First-principles data

Compound & Space group & Case & Method & Calculated smallest direct gap [eV] & experiment \\
\hline
Ca$_{2}$BiTaO$_{6}$ (calcium bismuth tantalum oxide) & Pmm2, no. 25 & - & PBE0 & 3.719 & - \\
fluorite ZrO$_{2}$ & - & - & HSE06@PBE & 5.740 & ZrO2 (monoclinic, P21/c): smallest direct gap = 5.3 eV (electron energy loss spectroscopy) \\
HfSi$_{4}$C$_{5}$ & I$\bar{4}$m2, no. 119 & - & GGA-PBE & 0.758 & - \\
Al$_{4}$PAs$_{2}$Sb & Pmm2, no. 25 & +2.4% strain along the [100] axis, no transverse cell relaxation & PBE+D4 & 0.921 & - \\